Compound  Symmetry  System  Method  Remark  Mean atomic volume [Å^3/atom]  measured
1T-HfSe2  P-3m1  -  rev-vdW-DF2  -  24.8  -
TaNbPt3  Cmcm  -  r2SCAN+D3(BJ)  -  15.8  -
Pt2S3Te  P3m1  +3% biaxial strain in the (0001) plane  HSE06+D3(BJ)  -  18.4  -
LiSi2Y2  P4/mbm  -  LDA  -  20.3  -
stannite-type Cu2GeS4Zn  -  -  MACE-MPA-0 (machine-learned potential)  -  19.1  -
Ag2Al2La  I4/mmm  +1% uniaxial deformation along [110]  MACE-MPA-0 (machine-learned potential)  -  21.9  -
HfS6Ti2  P-31m  -  optPBE-vdW  -  21.0  -
rhombohedral BaO3Ti  -  -  rigid-ion Morse (force field)  doubtful  12.8  volume = 12.83 Å³/atom (diffraction)
TaAu5  P-62m  -  EAM (force field)  -  17.5  -
Zn4SSe3  P3m1  -1.5% biaxial strain in the (0001) plane  r2SCAN+SOC  -  21.5  -
Ag3AsSe4  P-43m  biaxial ε∥ = -2.4%, (111) plane  PBEsol  -  24.8  -
wurtzite BeO  P63mc  +3.6% uniaxial strain along [1-100]  r2SCAN  -  7.0  unstrained BeO (P63mc): volume = 6.90 Å³/atom (diffraction)
CaCd2Cs2S4  C2/m  +1.2% uniaxial deformation along [100]  PBEsol  -  28.2  -
SrPtGe3  I4mm  +3.6% uniaxial strain along [001]  r2SCAN  -  20.8  -
CdHg3O6Zn2  P1  -  HSE06  -  15.2  -
Zn2BN2Cl  C2/c  -  HSE06  -  14.2  -
Ti3RhMnCo  I4/mmm  -  MACE-MPA-0 (machine-learned potential)  -  13.7  -
La6N2O2S3Se  Cm  -  PBEsol  -  22.7  -
perovskite KO3Ta  -  P4mm symmetry prior to optimization  PET-OMat-S (machine-learned potential)  -  13.1  volume = 12.69 Å³/atom (298 K, diffraction)
CuLuO2  R-3m  -  MACE-MPA-0 (machine-learned potential)  -  14.7  -
Ca3GeO  Imma  -  HSE06  -  21.0  Ca3GeO (Pm-3m): volume = 21.14 Å³/atom (diffraction)
Ag2HgS4Sn  I-42m  -  PET-OMAD-S+D3(BJ) (machine-learned potential)  -  23.1  -
Cl3CsPb  Cmcm  -  PBEsol  -  33.0  Cl3CsPb (Pm-3m): volume = 35.22 Å³/atom (diffraction)
Al4As7In3  R3m  -  HSE06  -  25.2  -